First-principles data

r2SCAN gives BiCuPdS3 [P212121] a theoretical bandgap energy of 0.66 eV.

evGW0 predicts that GaAl4Sb5 [Imm2] has a theoretical bandgap energy of 1.81 eV. In experiments on Al0.8Ga0.2Sb (alloy, F-43m), the band gap is 1.49 eV (300 K, cast ingot, p-type 8.6e17 to 2.8e18 cm-3, optical).

HSE06 predicts that BaCuScTe3 [Cmcm] has a theoretical bandgap energy of 0.90 eV.

HSE06 predicts that ZnAlSbTe [R3m] has a theoretical bandgap energy of 2.00 eV.

r2SCAN gives CuNbTe2 [P21/m] a theoretical bandgap energy of 0.00 eV.

G0W0 with spin-orbit coupling gives Mg2ZnN2 [I4/mmm] a theoretical bandgap energy of 1.61 eV.

HSE06 predicts that silver metasilicate [P212121] has a theoretical bandgap energy of 2.15 eV.

an optimally tuned hybrid with spin-orbit coupling predicts that ZnCN2 [I-42d] has a theoretical bandgap energy of 6.01 eV. As measured, it has a band gap of 4.32 eV (indirect gap).

GW (G0W0@r2SCAN) gives Ga4Sb3P [P-43m] (start: r²SCAN) a theoretical bandgap energy of 0.63 eV.

evGW0 predicts that Mg2CdZnO4 [I-42m] has a theoretical bandgap energy of 3.96 eV.

r2SCAN gives Cu4HfSe4 [P-43m] a theoretical bandgap energy of 1.56 eV.

HSE06 predicts that chalcopyrite MgSnAs2 has a theoretical bandgap energy of 1.25 eV.

r2SCAN predicts that Sc5As2 [C2/c] (non-spin-polarized) has a theoretical bandgap energy of 0.00 eV.

HSE06 gives Ag2MgGeS4 [Pc] a theoretical bandgap energy of 2.60 eV.

HSE06 predicts that BST 50/50 [I4mm] has a theoretical bandgap energy of 3.34 eV. In experiments on Ba0.5Sr0.5TiO3 (alloy, Pm-3m), the optical gap is 3.96 eV (film).

an optimally tuned hybrid with spin-orbit coupling predicts that rutile-type ZrO2 [P42/mnm] has a theoretical bandgap energy of 5.81 eV. Experiment gives ZrO2 (phase not stated) a band gap of 5.6 eV.